Relaxed structures from a DFT study of InSb (F-43m) with Si on 1.56% of the In sites (2.3×10²⁰ cm⁻³); periodic array of neutral dopants, at the undoped r2SCAN+rVV10 lattice

They can include metastable forms, forms that only their symmetry keeps from distorting, and reference structures, such as a clean host or a free molecule. Many lattices were held, and may come from another functional.

A doped cell (63 In, 64 Sb and 1 Si atoms), relaxed in r2SCAN on the undoped crystal's lattice:
128
Lattice="0 13.0415 13.0415 13.0415 0 13.0415 13.0415 13.0415 0" pbc="T T T"
Si 0 0 0
In 6.521 6.521 0.006
Sb 1.53 1.53 1.53
Sb 11.511 11.511 1.53
Sb 4.87 4.87 1.625
Sb 8.172 8.172 1.625
In 6.517 3.26 3.26
In 3.26 6.517 3.26
In 9.781 6.525 3.26
In 6.525 9.781 3.26
Sb 4.87 1.625 4.87
Sb 1.625 4.87 4.87
Sb 8.151 4.89 4.89
Sb 4.89 8.151 4.89
Sb 11.416 8.172 4.87
Sb 8.172 11.416 4.87
Sb 14.671 11.412 4.9
Sb 11.412 14.671 4.9
In 6.521 0.006 6.521
In 3.26 3.26 6.517
In 9.781 3.26 6.525
In 0.006 6.521 6.521
In 6.521 6.521 6.521
In 13.035 6.521 6.521
In 3.26 9.781 6.525
In 9.781 9.781 6.517
In 6.521 13.035 6.521
In 13.041 13.041 6.531
Sb 8.172 1.625 8.172
Sb 4.89 4.89 8.151
Sb 11.416 4.87 8.172
Sb 1.625 8.172 8.172
Sb 8.151 8.151 8.151
Sb 14.669 8.15 8.15
Sb 4.87 11.416 8.172
Sb 11.409 11.409 8.153
Sb 17.933 11.414 8.15
Sb 8.15 14.669 8.15
Sb 14.674 14.674 8.153
Sb 11.414 17.933 8.15
In 6.525 3.26 9.781
In 3.26 6.525 9.781
In 9.781 6.517 9.781
In 6.517 9.781 9.781
In 13.043 9.782 9.782
In 9.782 13.043 9.782
In 16.301 13.04 9.782
In 13.04 16.301 9.782
Sb 8.172 4.87 11.416
Sb 14.671 4.9 11.412
Sb 4.87 8.172 11.416
Sb 11.409 8.153 11.409
Sb 17.933 8.15 11.414
Sb 8.153 11.409 11.409
Sb 14.671 11.412 11.412
Sb 21.183 11.412 11.412
Sb 4.9 14.671 11.412
Sb 11.412 14.671 11.412
Sb 17.93 14.674 11.409
Sb 8.15 17.933 11.414
Sb 14.674 17.93 11.409
Sb 11.412 21.183 11.412
Sb 11.511 1.53 11.511
Sb 1.53 11.511 11.511
In 6.521 6.521 13.035
In 13.041 6.531 13.041
In 9.782 9.782 13.043
In 16.301 9.782 13.04
In 6.531 13.041 13.041
In 13.041 13.041 13.041
In 19.552 13.041 13.041
In 9.782 16.301 13.04
In 16.301 16.301 13.043
In 13.041 19.552 13.041
In 22.848 16.276 13.063
In 16.276 22.848 13.063
Sb 11.412 4.9 14.671
Sb 8.15 8.15 14.669
Sb 14.674 8.153 14.674
Sb 4.9 11.412 14.671
Sb 11.412 11.412 14.671
Sb 17.93 11.409 14.674
Sb 8.153 14.674 14.674
Sb 14.671 14.671 14.671
Sb 21.183 14.671 14.671
Sb 11.409 17.93 14.674
Sb 17.933 17.933 14.669
Sb 14.671 21.183 14.671
In 13.04 9.782 16.301
In 9.782 13.04 16.301
In 16.301 13.043 16.301
In 22.848 13.063 16.276
In 13.043 16.301 16.301
In 19.558 16.306 16.306
In 26.062 16.276 16.276
In 16.306 19.558 16.306
In 22.819 19.567 16.306
In 13.063 22.848 16.276
In 19.567 22.819 16.306
In 16.276 26.062 16.276
Sb 11.414 8.15 17.933
Sb 8.15 11.414 17.933
Sb 14.674 11.409 17.93
Sb 11.409 14.674 17.93
Sb 17.933 14.669 17.933
Sb 14.669 17.933 17.933
Sb 21.192 17.932 17.932
Sb 17.932 21.192 17.932
In 13.041 13.041 19.552
In 16.306 16.306 19.558
In 22.819 16.306 19.567
In 19.562 19.562 19.562
In 16.306 22.819 19.567
In 22.819 22.819 19.558
Sb 11.412 11.412 21.183
Sb 14.671 14.671 21.183
Sb 17.932 17.932 21.192
Sb 21.192 21.192 21.192
In 16.276 13.063 22.848
In 13.063 16.276 22.848
In 19.567 16.306 22.819
In 16.306 19.567 22.819
In 22.819 19.558 22.819
In 19.558 22.819 22.819
In 26.062 22.848 22.848
In 22.848 26.062 22.848
In 16.276 16.276 26.062
In 22.848 22.848 26.062
